First-principles data

Within BLYP, Ta2Nb2WC5 (No. 44) is found to have an average DOS within approximately ±0.2 eV of the Fermi level of 0.405 states/eV per atom.
Within DFT-PBEsol, NaHV2O6 (No. 146) is found to have a density ρ of 3.422 g/cm³, an average nearest-neighbour interatomic distance of 1.690 Å, a unit-cell parameter a of 4.768 Å, a c-axis lattice parameter of 16.41 Å and an average Na-site bond length (3 nearest neighbors) of 2.335 Å.
Within WC, Bi (P4/nmm) is found to have an average DOS within approximately ±0.4 eV of the Fermi level of 0.569 states/eV per atom.
3R-MoS2 (R3m) was studied in GFN1-xTB (tight binding) (remark: doubtful: it relaxed to a cell whose proportions differ from the given one's by over 8%), where its cell volume per atom equals 17.8 Å³ per atom. Experimentally, it has a volume of 17.68 Å³/atom (diffraction).